[WC] (0001) beta-Si3N4 surface, thickness t = 5.8 Å: CBM depth below vacuum = 3.93 eV [experimental value: Si3N4 (amorphous): electron affinity = 2.1 eV]
[revTPSS] (110) zinc blende SiGe surface, H-terminated 3.9 Å slab: CBM depth below vacuum = 2.85 eV
[r²SCAN] spinel Co2CuS4: mean atomic volume = 15.0 Å^3/atom [experimental value: volume = 15.14 Å³/atom (diffraction)]
[GGA-PBEsol] Hf3ZrO8 in Amm2, neutral O monovacancy (site 3 of 6), 24 atoms per supercell, pure elements as reference (remark: doubtful: it includes the strain energy of another functional's geometry): formation energy = 6.46 eV
[GGA-PBEsol] HfWO4 in Cmmm: mean atomic volume = 11.9 Å^3/atom
[GGA-PBE] (110) SiO2 surface in I-4, thickness t = 18.8 Å: calculated minimum vertical band gap = 3.795 eV [experimental value: bulk SiO2 (P42/mnm): optical gap = 8.75 eV (single crystal, 290 K, optical absorption threshold)]
[GGA-PBEsol] RbCuO in I4/mmm, Mn atom occupying a Cu lattice site, sublattice concentration 1/12: energy of substitution = 0.25 eV
[PBE+D3(BJ)] Ga2SeS in P3m1, Si atom occupying a Ga lattice site (site 4 of 4), sublattice concentration 1/16 (remark: doubtful): total spin magnetic moment of the cell = 0.333 μ_B, largest local magnetic moment (spin contribution) = 0.028 μ_B
[rVV10] InGaSe2 in Cm, sheet, 4 layers: calculated minimum vertical band gap = 1.115 eV
[GGA-PBE] (010) ZrGeSi surface in Fdd2, thickness t = 11.4 Å: workfunction = 3.53 eV
[GGA-PBE] w-BN in P63mc, (10-10) surface, 6.6 Å film: calculated band gap = 4.45 eV [experimental value: bulk BN (hexagonal, P63/mmc): band gap = 6.4 eV (approximate)]
[LDA] CdZnSnO4 in Imma, neutral O vacancy (next to 2 Cd, 1 Sn and 1 Zn), 28-atom cell, from the pure elements (remark: doubtful: it includes the strain energy of another functional's geometry): formation energy = 3.43 eV
[GGA-PBE] (11-20) Si2CGe surface in P3m1, thickness t = 8.7 Å: workfunction = 4.33 eV
[GGA-PBE] Ge3C in R3m, (11-20) surface, 7.3 Å film: CBM depth below vacuum = 4.19 eV
[GGA-PBEsol] Sn3N4 in P31c, neutral N monovacancy (site 2 of 4), calculated in a cell of 28 atoms (remark: doubtful): total spin magnetic moment of the cell = 0.258 μ_B, largest local magnetic moment (spin contribution) = 0.010 μ_B
[PBE+D3(BJ)] WMoS2Se2 in Cm, 2D sheet, 2L: energy of cleavage = 0.62 J/m2
[GGA-PBEsol] TaNbCN in P3m1: DOS near EF (about ±0.4 eV) = 0.378 states/eV per atom
[GGA-PBEsol] Nb2CN in Pm, O atom occupying a C lattice site (site 1 of 3), sublattice concentration 1/6: energy of substitution = -2.79 eV
[HSE06] BiSbS3, 2D sheet: valence band maximum below the vacuum level = 6.33 eV
[MACE-MPA-0 (machine-learned potential)] (100) cristobalite-type AlPO4 surface in I-4, thickness t = 7.6 Å: surface formation energy = 1.12 J/m2
[r²SCAN] TiO2 in P6222: calculated maximum bandgap in the neighbourhood of the Fermi energy = 3.857 eV, calculated HOMO-LUMO gap = 3.857 eV [experimental value: TiO2 (phase not stated): band gap = 3.0 eV (298 K)]
[r²SCAN] Al5GaSb6 in Cm: unit-cell edge length a = 7.563 Å, cell parameter along the b axis = 13.10 Å, unit-cell edge length c = 7.563 Å, ∠(a, c) of the conventional cell = 109.5 deg
[GGA-PBEsol] cubic perovskite RbZnF3 in Pm-3m: calculated maximum bandgap in the neighbourhood of the Fermi energy = 3.643 eV, calculated HOMO-LUMO gap = 3.643 eV
[r2SCAN+rVV10] Pb4SnSe3Te2 in R3m (remark: doubtful): hole effective mass (harmonic mean over directions) = 0.125 m_0
[PBE0] Cs8N2BrCl in F-43m (remark: doubtful: it includes the strain energy of another functional's geometry): mixing energy relative to Cs4NBr and Cs4NCl in the P-43m structure = 1.644 meV atom⁻¹
[r2SCAN+D4] Cd2ZnSSe2 in I-4m2, neutral native S interstitial, 30 atoms per supercell, pure elements as reference (remark: doubtful: it includes the strain energy of another functional's geometry): formation energy = 1.16 eV
[GGA-PBE] ZrWS2 in Pmm2, Se atom occupying a S lattice site (next to 4 W and 2 Zr), 6.25% Se doping: unit-cell edge length a = 3.312 Å, cell parameter along the b axis = 3.394 Å, unit-cell edge length c = 5.785 Å, doped-site bond distance d_avg, averaged over the 6 nearest neighbours = 2.680 Å, per-atom volume change ΔV/V0 = 1.234 %
[r²SCAN] GaSb: unit-cell edge length a = 6.133 Å, mass per unit volume = 5.514 g/cm³, mean distance to the closest neighbouring atom = 2.656 Å, minimum nearest-neighbour distance = 2.656 Å [experimental value: a = 6.096 Å (zincblende, 298 K), density = 5.62 g/cm³ (zincblende)]
[GGA-PBEsol] (010) Sb2SeTe2 surface in C2/m, thickness t = 4.2 Å: surface formation energy = 0.24 J/m2
[GGA-PBEsol] Cd5ZnS3Se3 in P3m1, neutral Se monovacancy (site 2 of 3), 48 atoms per supercell, pure elements as reference: formation energy = 2.55 eV
[GGA-PBEsol] Ti2VTa2C5 in R-3m: DOS near EF (about ±0.4 eV) = 0.332 states/eV per atom
[HSE06] Cr2TiS4 in C2/m: calculated band gap = 0.00 eV